Computed values

According to PBEsol, rock-salt LaAs in Fm-3m has a Poisson's ratio (Hill average) of 0.256, a longitudinal speed of sound in a polycrystal of 4.509 km/s, a transverse speed of sound in a polycrystal of 2.583 km/s and an elastic Debye temperature of 279.7 K.

At the SevenNet-l3i5 (machine-learned potential) level, NiAs-type SnCu in P6₃/mmc, #194 (pressurized to 2 GPa) (remark: without LO-TO splitting) shows a highest zone-center phonon of 210 cm-1.

According to PET-OMAD-S (machine-learned potential), rhombohedral PbCdSe₂ in R3̄m, #166 has a bulk modulus of 57 GPa.

According to PET-OMAD-S (machine-learned potential), cubic platinum dibismuthide has a volume of 25.3 Å³/atom. When PtBi2 (Pa-3) is measured, the volume is 25.09 Å³/atom (diffraction).

According to SCAN, rock-salt PbSe in Fm-3m (-1% biaxial strain in the (111) plane) has an energy relative to the unstrained cell of 1.464 meV/atom and a mean in-plane stress, positive in tension of -0.786 GPa.

At the r²SCAN level, KLiBr2 in P4/mmm shows an electron effective mass of 0.41 m_e.

According to PBE, AlB2-type niobium diboride has a density of states within about 0.4 eV of the Fermi level of 0.347 states/eV per atom.

According to LDA, tetragonal Ti₂AgAl in I4/mmm, #139 (keeping the Ti₂CuAl lattice) has a magnetic moment of 0.00 μB/atom.

According to PBE, zinc-blende ZnTe (biaxially strained by +3% in the (001) plane) has a volume of 30.3 Å³/atom. Experimentally, unstrained ZnTe (F-43m) has a volume of 28.22 Å³/atom (diffraction).

According to PBEsol, trigonal InAl₂Sb₃ in P3m1, #156 (remark: without LO-TO splitting) has a highest zone-center phonon of 317 cm-1.

At the PBEsol level, B11 TiCu shows an elastic Debye temperature of 442.6 K. When Cu0.5Ti0.5 (alloy, amorphous) is measured, the Debye temperature is 326 K (calorimetric, melt-spun ribbon, from low-temperature T^3 term, pulse calorimetry).

According to PBEsol on HSE06 bands+SOC, c-boron nitride (pressurized to 8 GPa) has an electron mobility at 300 K (mean over directions) of 1324 cm²/(V s) and a hole mobility at 300 K (mean over directions) of 397.8 cm²/(V s). Measurements on BN (cubic, F-43m) find a hole mobility of 500 cm²/(V s) (300 K, p-type, acceptor concentration 5e18 cm-3). Measurements on BN (cubic, F-43m) at ambient pressure find an electron mobility of 200 cm²/(V s) (300 K).

At the PET-OMAD-S (machine-learned potential) level, rock-salt zirconium nitride in Fm3̄m, #225 (pressurized to 2.5 GPa) shows a shear modulus (Hill average) of 139.4 GPa, a Young's modulus (Hill average) of 353.5 GPa, an elastic constant C11 of 557.6 GPa, an elastic constant C12 of 101.8 GPa, an elastic constant C44 of 99.20 GPa and a Poisson's ratio (Hill average) of 0.268. Measurements on ZrN (Fm-3m) at ambient pressure find a shear modulus of 160 GPa, a C11 of 471 GPa (295 K, neutron scattering), a C12 of 88 GPa (295 K, neutron scattering), a C44 of 138 GPa (295 K, neutron scattering) and a Poisson's ratio of 0.26. Measurements on ZrN (fcc, Fm-3m) at ambient pressure find a Young's modulus of 510 GPa.

At the PBEsol level, α-aluminum (pressurized to 12 GPa) shows a bulk modulus of 133 GPa. In the lab, Al (Fm-3m) at ambient pressure shows a bulk modulus of 76 GPa (polycrystal, average value).

According to PBEsol, rock-salt lanthanum monosulfide ((001) plane strained biaxially by +2%, remaining dimensions unchanged) has a calculated band gap of 0.00 eV. When unstrained LaS (Fm-3m) is measured, the band gap is 0 eV (a metal, no gap).

According to PET-OMat-S (machine-learned potential), K4BeP2 in R-3m has a volume of 32.7 Å³/atom. When it is measured, the volume is 32.36 Å³/atom (diffraction).